We ran PBE+D3(BJ) on aluminum phosphate (No. 82) and found that its stiffness matrix element C33 is 66.01 GPa, its stiffness matrix element C44 is 19.10 GPa, its Hill-averaged Poisson ratio is 0.132, its longitudinal acoustic velocity (polycrystalline average) is 4.771 km/s, its polycrystalline transverse sound velocity is 3.107 km/s and its Debye temperature Θ_D from the average sound velocity is 413.6 K. Experiment gives AlPO4 (α-quartz type, P3121) a Poisson's ratio of 0.09 (298 K, Hill average from single-crystal constants, ultrasonic pulse), a longitudinal speed of sound of 5.29 km/s (298 K, Hill average from single-crystal constants, ultrasonic pulse), a transverse speed of sound of 3.55 km/s (298 K, Hill average from single-crystal constants, ultrasonic pulse) and a Debye temperature of 492.5 K (298 K, from elastic constants, ultrasonic pulse).

We ran DFT-LDA on ordered HgS₀.₅Te₀.₅ (No. 160) and found that its stiffness matrix element C33 is 87.02 GPa, its stiffness matrix element C44 is 10.76 GPa, its Hill-averaged Poisson ratio is 0.384, its longitudinal acoustic velocity (polycrystalline average) is 2.976 km/s, its polycrystalline transverse sound velocity is 1.290 km/s and its Debye temperature Θ_D from the average sound velocity is 140.9 K.

When wurtzite cadmium selenide is calculated with DFT (PBEsol), the stiffness matrix element C33 is 83.54 GPa, the stiffness matrix element C44 is 13.09 GPa, the Hill-averaged Poisson ratio is 0.368, the longitudinal acoustic velocity (polycrystalline average) is 3.586 km/s, the polycrystalline transverse sound velocity is 1.639 km/s and the Debye temperature Θ_D from the average sound velocity is 181.0 K. Experiment gives it a C33 of 81.7 GPa, a C44 of 13.17 GPa (hexagonal, single crystal, constant electric field), a Poisson's ratio of 0.38 (polycrystal, 295 K, from pulse-echo speeds of sound), a longitudinal speed of sound of 3.86 km/s (single crystal, 300 K, piezoelectrically active mode), a transverse speed of sound of 1.54 km/s (300 K) and a Debye temperature of 180 K.

We ran r2SCAN meta-GGA on ScGaO₃ (No. 155) and found that its stiffness matrix element C33 is 307.4 GPa, its stiffness matrix element C44 is 83.27 GPa, its Hill-averaged Poisson ratio is 0.311, its longitudinal acoustic velocity (polycrystalline average) is 8.060 km/s, its polycrystalline transverse sound velocity is 4.218 km/s and its Debye temperature Θ_D from the average sound velocity is 638.1 K.

We ran DFT (PBEsol) on NaLaZr2O6 (P4/mmm) and found that its stiffness matrix element C33 is 340.1 GPa, its stiffness matrix element C44 is 55.82 GPa, its Hill-averaged Poisson ratio is 0.300, its longitudinal acoustic velocity (polycrystalline average) is 7.139 km/s, its polycrystalline transverse sound velocity is 3.818 km/s and its Debye temperature Θ_D from the average sound velocity is 530.0 K.

We ran DFT (PBE) on trigonal selenium and found that its stiffness matrix element C33 is 71.27 GPa, its stiffness matrix element C44 is 12.09 GPa and its Hill-averaged Poisson ratio is 0.223. In the lab, Se (P3121) shows a C33 of 74.1 GPa, a C44 of 18.3 GPa (single crystal) and a Poisson's ratio of 0.27 (from measured elastic constants, ultrasonic).

We ran DFT-LDA on In₃P₂As (No. 156) and found that its stiffness matrix element C33 is 124.7 GPa and its stiffness matrix element C44 is 27.83 GPa.

We ran DFT (PBE) on α-germanium telluride and found that its stiffness matrix element C33 is 33.67 GPa and its stiffness matrix element C44 is 23.79 GPa.

When magnesium metasilicate ilmenite is calculated with DFT (PBEsol), the stiffness matrix element C33 is 348.0 GPa, the stiffness matrix element C44 is 100.7 GPa, the Hill-averaged Poisson ratio is 0.242, the longitudinal acoustic velocity (polycrystalline average) is 9.833 km/s, the polycrystalline transverse sound velocity is 5.735 km/s and the Debye temperature Θ_D from the average sound velocity is 916.0 K. When it is measured, the C33 is 382 GPa (ilmenite, single crystal), the C44 is 106 GPa (ilmenite structure, 298 K), the Poisson's ratio is 0.24 (akimotoite), the longitudinal speed of sound is 10.1 km/s (akimotoite), the transverse speed of sound is 5.89 km/s (akimotoite) and the Debye temperature is 943 K (ilmenite, 298 K, from elastic constants, from room-temperature elastic moduli).

When hexagonal hafnium diboride is calculated with DFT (PBEsol), the stiffness matrix element C33 is 480.3 GPa, the stiffness matrix element C44 is 278.8 GPa, the Hill-averaged Poisson ratio is 0.129, the longitudinal acoustic velocity (polycrystalline average) is 7.307 km/s, the polycrystalline transverse sound velocity is 4.768 km/s and the Debye temperature Θ_D from the average sound velocity is 728.4 K. In experiments on it, the Poisson's ratio is 0.12 (polycrystal) and the Debye temperature is 499 K (calorimetric, low-temperature heat capacity).

When MgGeNSb (No. 156) is calculated with DFT (PBEsol), the stiffness matrix element C33 is 97.59 GPa, the stiffness matrix element C44 is 8.42 GPa and the Hill-averaged Poisson ratio is 0.333.

We ran DFT (PBEsol) on KSnP (No. 186) (at the lattice parameters of KSnAs) and found that its stiffness matrix element C33 is 33.78 GPa, its stiffness matrix element C44 is 13.38 GPa, its Hill-averaged Poisson ratio is 0.203, its longitudinal acoustic velocity (polycrystalline average) is 3.550 km/s, its polycrystalline transverse sound velocity is 2.167 km/s and its Debye temperature Θ_D from the average sound velocity is 226.9 K.

We ran DFT (PBEsol) on CsO₃Cl (No. 160) (at the lattice parameters of RbO₃Cl) and found that its stiffness matrix element C33 is 22.26 GPa, its stiffness matrix element C44 is 12.01 GPa, its Hill-averaged Poisson ratio is 0.310, its longitudinal acoustic velocity (polycrystalline average) is 3.212 km/s, its polycrystalline transverse sound velocity is 1.685 km/s and its Debye temperature Θ_D from the average sound velocity is 215.8 K.

We ran DFT (PBE) on YIn₂GaO₆ (No. 187) and found that its stiffness matrix element C33 is 209.3 GPa, its stiffness matrix element C44 is 54.62 GPa, its Hill-averaged Poisson ratio is 0.357, its longitudinal acoustic velocity (polycrystalline average) is 5.835 km/s, its polycrystalline transverse sound velocity is 2.754 km/s and its Debye temperature Θ_D from the average sound velocity is 387.0 K.

When WO3 (P4/nmm) is calculated with DFT (PBEsol), the stiffness matrix element C33 is 240.0 GPa, the stiffness matrix element C44 is 60.79 GPa, the Hill-averaged Poisson ratio is 0.273, the longitudinal acoustic velocity (polycrystalline average) is 6.811 km/s, the polycrystalline transverse sound velocity is 3.805 km/s and the Debye temperature Θ_D from the average sound velocity is 524.1 K. When WO3 (phase not stated) is measured, the Debye temperature is 380 K (1 to 55 K, calorimetric, heat capacity).

When In₂GaAlN₄ (No. 156) is calculated with DFT (PBE), the stiffness matrix element C33 is 299.9 GPa and the stiffness matrix element C44 is 60.54 GPa.

We ran DFT (PBE) on sulfur (No. 152) and found that its stiffness matrix element C33 is 95.60 GPa, its stiffness matrix element C44 is 1.18 GPa and its Hill-averaged Poisson ratio is 0.257. In the lab, S (amorphous, glassy) shows a Poisson's ratio of 0.379 (273 K).

When Ga3AlSb4 (P-4m2) is calculated with r2SCAN meta-GGA, the stiffness matrix element C33 is 86.32 GPa, the stiffness matrix element C44 is 42.79 GPa, the Hill-averaged Poisson ratio is 0.239, the Vickers hardness predicted by an empirical model is 5.162 GPa, the longitudinal acoustic velocity (polycrystalline average) is 4.390 km/s and the polycrystalline transverse sound velocity is 2.570 km/s.

We ran DFT (PBEsol) on rubidium niobate (No. 99) and found that its stiffness matrix element C33 is 34.87 GPa and its stiffness matrix element C44 is 33.57 GPa.

When Ba₃ZrNb₂O₉ (No. 164) is calculated with DFT (PBE), the stiffness matrix element C33 is 264.0 GPa and the stiffness matrix element C44 is 97.06 GPa.

We ran DFT (PBEsol) on Cs₄PtPd (No. 166) and found that its stiffness matrix element C33 is 17.18 GPa, its stiffness matrix element C44 is 6.97 GPa, its Hill-averaged Poisson ratio is 0.320, its longitudinal acoustic velocity (polycrystalline average) is 1.909 km/s, its polycrystalline transverse sound velocity is 0.983 km/s and its Debye temperature Θ_D from the average sound velocity is 93.18 K.

When ordered Sc₀.₅In₀.₅N (No. 123) is calculated with DFT (PBEsol), the stiffness matrix element C33 is 310.7 GPa and the stiffness matrix element C44 is 129.2 GPa.

When ordered Ga₀.₇₅Al₀.₂₅P (No. 115) is calculated with DFT (PBEsol), the stiffness matrix element C33 is 132.8 GPa, the stiffness matrix element C44 is 64.91 GPa, the Hill-averaged Poisson ratio is 0.250, the Vickers hardness predicted by an empirical model is 7.728 GPa, the longitudinal acoustic velocity (polycrystalline average) is 6.441 km/s and the polycrystalline transverse sound velocity is 3.719 km/s.

We ran DFT (PBE) on Cs2BrI (P4/mmm) and found that its stiffness matrix element C33 is 23.89 GPa and its stiffness matrix element C44 is 3.73 GPa.

We ran r2SCAN+D3(BJ)-ATM on α-magnesium chloride and found that its stiffness matrix element C33 is 22.57 GPa, its stiffness matrix element C44 is 5.20 GPa and its Hill-averaged Poisson ratio is 0.254.

We ran DFT (PBE) on TaNb2C3 (P-6m2) and found that its stiffness matrix element C33 is 703.2 GPa and its stiffness matrix element C44 is 52.69 GPa.

We ran r2SCAN meta-GGA on CdZn₂S₃ (No. 186) and found that its stiffness matrix element C33 is 137.2 GPa and its stiffness matrix element C44 is 21.71 GPa.

When rhombohedral bismuth selenide (No. 166) is calculated with PBE+D3(BJ), the stiffness matrix element C33 is 45.65 GPa and the stiffness matrix element C44 is 28.67 GPa.

When alpha-lead(II) oxide is calculated with DFT-LDA, the stiffness matrix element C33 is 21.03 GPa, the stiffness matrix element C44 is 17.72 GPa and the Hill-averaged Poisson ratio is 0.303.

We ran r2SCAN meta-GGA on β-copper(I) tetraiodomercurate(II) and found that its stiffness matrix element C33 is 24.41 GPa, its stiffness matrix element C44 is 10.74 GPa, its Hill-averaged Poisson ratio is 0.308, its longitudinal acoustic velocity (polycrystalline average) is 2.337 km/s, its polycrystalline transverse sound velocity is 1.232 km/s and its Debye temperature Θ_D from the average sound velocity is 127.3 K.

When HfZrC2 (P4/mmm) is calculated with DFT (PBEsol), the stiffness matrix element C33 is 524.2 GPa, the stiffness matrix element C44 is 163.6 GPa, the Hill-averaged Poisson ratio is 0.206, the longitudinal acoustic velocity (polycrystalline average) is 7.043 km/s, the polycrystalline transverse sound velocity is 4.287 km/s and the Debye temperature Θ_D from the average sound velocity is 607.9 K.

We ran DFT (PBEsol) on GaAl₅N₃As₃ (No. 156) and found that its stiffness matrix element C33 is 190.0 GPa, its stiffness matrix element C44 is 42.73 GPa, its Hill-averaged Poisson ratio is 0.309, its longitudinal acoustic velocity (polycrystalline average) is 6.287 km/s, its polycrystalline transverse sound velocity is 3.302 km/s and its Debye temperature Θ_D from the average sound velocity is 437.5 K.